beta-InSe, ε_[11-20] = +0.5%, uniaxial; r2SCAN+D3(BJ); lattice constant c 16.93 Å; density 5.408 g/cm³; mean distance to the nearest neighbour 2.643 Å; shortest distance from Se to its first shell of neighbours 2.643 Å; longest distance from Se to its first shell of neighbours 2.646 Å; mean transverse strain -0.133 % [experiment: unstrained InSe (hexagonal, P63/mmc): density = 5.55 g/cm³; unstrained InSe (β, P63/mmc): a = 4, c = 16.62 Å (exfoliated flakes, X-ray diffraction)]
HP-Bi2O3 (P31c), +1.6% biaxial strain in the (10-10) plane; DFT-r2SCAN; lattice constant c 6.184 Å; density 9.398 g/cm³; mean distance to the nearest neighbour 2.119 Å; shortest distance from Bi to its first shell of neighbours 2.109 Å; longest distance from Bi to its first shell of neighbours 2.454 Å; strain normal to the (10-10) plane -0.596 % [experiment: unstrained Bi2O3 (bismite, P21/c): density = 9.37 g/cm³]
stannite-type Cu2ZnGeTe4, ε_[100] = +1.5%, uniaxial; DFT-r2SCAN; lattice constant c 11.91 Å; density 5.893 g/cm³; mean distance to the nearest neighbour 2.583 Å; shortest distance from Cu to its first shell of neighbours 2.557 Å; longest distance from Cu to its first shell of neighbours 2.558 Å; mean transverse strain -0.530 % [experiment: unstrained Cu2ZnGeTe4 (stannite, I-42m): density = 6.067 g/cm³ (300 K, X-ray); unstrained Cu2ZnGeTe4 (I-42m): a = 5.999, c = 11.918 Å (powder X-ray diffraction)]
tetragonal Ba2As (I4/mmm), -1.5% isotropic strain within the (100) plane; DFT-PBEsol; lattice constant c 17.53 Å; density 5.550 g/cm³; mean distance to the nearest neighbour 3.263 Å; shortest distance from Ba to its first shell of neighbours 3.213 Å; longest distance from Ba to its first shell of neighbours 3.578 Å; strain normal to the (100) plane 0.758 % [experiment: unstrained Ba2As (I4/mmm): a = 5.13, c = 17.36 Å (diffraction)]
hexagonal Al2InP3 (P6322), -2.4% isotropic strain within the (10-10) plane; DFT-r2SCAN; lattice constant c 5.879 Å; density 4.168 g/cm³; mean distance to the nearest neighbour 2.538 Å; shortest distance from Al to its first shell of neighbours 2.490 Å; longest distance from Al to its first shell of neighbours 2.671 Å; strain normal to the (10-10) plane 2.299 %
tetragonal B2PAs (I-42d), +1.6% isotropic strain within the (100) plane; DFT-PBEsol; lattice constant c 9.433 Å; density 4.120 g/cm³; mean distance to the nearest neighbour 2.003 Å; shortest distance from As to its first shell of neighbours 2.082 Å; longest distance from As to its first shell of neighbours 2.083 Å; strain normal to the (100) plane -0.799 %
tetragonal AgSc2AsSe2 (I-4m2), ε_[100] = +2%, uniaxial; DFT-r2SCAN; lattice constant c 17.57 Å; density 4.286 g/cm³; mean distance to the nearest neighbour 2.601 Å; shortest distance from As to its first shell of neighbours 2.637 Å; longest distance from As to its first shell of neighbours 2.643 Å; mean transverse strain -0.915 %
rhombohedral Ga5PAsSb3 (R3m), +0.8% isotropic strain within the (10-10) plane; DFT-r2SCAN; lattice constant c 51.62 Å; density 5.207 g/cm³; mean distance to the nearest neighbour 2.512 Å; shortest distance from P to its first shell of neighbours 2.371 Å; longest distance from P to its first shell of neighbours 2.519 Å; strain normal to the (10-10) plane -0.549 %
AlBNAs (R3m), -2% biaxial strain in the (11-20) plane; DFT-r2SCAN; lattice constant c 15.93 Å; density 4.389 g/cm³; mean distance to the nearest neighbour 1.773 Å; shortest distance from Al to its first shell of neighbours 1.921 Å; longest distance from Al to its first shell of neighbours 1.939 Å; strain normal to the (11-20) plane 0.755 %
rhombohedral Cd3Hg2Se5 (R3m), +0.5% isotropic strain within the (10-10) plane; DFT-r2SCAN; lattice constant c 53.46 Å; density 6.432 g/cm³; mean distance to the nearest neighbour 2.664 Å; shortest distance from Hg to its first shell of neighbours 2.677 Å; longest distance from Hg to its first shell of neighbours 2.681 Å; strain normal to the (10-10) plane -0.562 %
trigonal CdSe (P3121); DFT-PBEsol; lattice constant c 9.760 Å
rhombohedral YGaCO (R-3m), ε_[1-100] = -1.5%, uniaxial; DFT-r2SCAN; lattice constant c 31.46 Å; density 5.723 g/cm³; mean distance to the nearest neighbour 2.082 Å; shortest distance from O to its first shell of neighbours 1.926 Å; longest distance from O to its first shell of neighbours 1.926 Å; mean transverse strain 0.356 %
rhombohedral Sr4Te3 (R-3m), ε_[11-20] = -2%, uniaxial; DFT-r2SCAN; lattice constant c 46.25 Å; density 4.237 g/cm³; mean distance to the nearest neighbour 3.320 Å; shortest distance from Te to its first shell of neighbours 3.313 Å; longest distance from Te to its first shell of neighbours 3.350 Å; mean transverse strain 0.511 %
tetragonal CdHgS2 (I-42d), +1.5% isotropic strain within the (100) plane; DFT-HSE06; lattice constant c 12.00 Å; density 6.040 g/cm³; mean distance to the nearest neighbour 2.560 Å; shortest distance from S to its first shell of neighbours 2.556 Å; longest distance from S to its first shell of neighbours 2.572 Å; strain normal to the (100) plane -2.198 %
tetragonal LiO (P42/mnm), ε_[100] = +1.6%, uniaxial; DFT-HSE06; lattice constant c 3.396 Å; density 1.964 g/cm³; mean distance to the nearest neighbour 1.694 Å; shortest distance from Li to its first shell of neighbours 1.907 Å; longest distance from Li to its first shell of neighbours 1.922 Å; mean transverse strain -0.736 % [experiment: unstrained LiO (hexagonal, P63/mmc): density = 2.363 g/cm³]
tetragonal perovskite PbTiO3, +2% isotropic strain within the (100) plane; DFT-r2SCAN (remark: doubtful: two programs disagree under PBEsol); lattice constant c 4.576 Å [experiment: unstrained PbTiO3 (tetragonal perovskite, P4mm): a = 3.902, c = 4.143 Å]